Simulation summary

DFT (PBE) gives GaAlSb2 (Cm) (Cm order with 39% unlike pairs) an energy relative to the Cm ordering with 56% unlike pairs of -0.718 meV atom⁻¹.
r2SCAN+D3(BJ) gives Sn5MgO6 (P4mm) a ΔH<sub>f</sub> of -1.60 eV per atom.
SevenNet-l3i5 (machine-learned potential) gives HfN (P6<sub>3</sub>/mmc) a volume of 11.7 Å³/atom. In the lab, HfN (Fm-3m) shows a volume of 11.53 Å³/atom (diffraction).
DFT (PBEsol) predicts that MnSeTe (P2<sub>1</sub>/c) has a calculated bandgap of 0.00 eV.
PBE+D2 predicts that 2H-AlN (+1% uniaxial strain along [0001]) (remark: without LO-TO splitting) has a highest phonon wavenumber at q = 0 (without LO–TO splitting) of 712 cm⁻¹. In experiments on AlN (F-43m), the highest zone-centre phonon is 646 cm⁻¹ (film, infrared spectroscopic ellipsometry).
DFT (PBE) gives TiVO<sub>4</sub> (I-4m2) a mean density of states in a window of roughly ±0.2 eV centred on E<sub>F</sub> of 0.546 states/eV per atom, a near-E<sub>F</sub> spin polarization of 95.31 % and a largest local magnetic moment (spin contribution) of 0.793 μ_B.
r2SCAN meta-GGA predicts that a sheet of PbZrBr6 (-3% biaxial strain in its plane) has a strain energy of 6.539 meV atom⁻¹ and a mean in-plane 2D stress (positive = tensile) of -0.603 N/m.
DFT (PBE) predicts that Tl2MnCoCl6 (P-3m1) has a magnetic moment per atom of 0.79 Bohr magnetons per atom.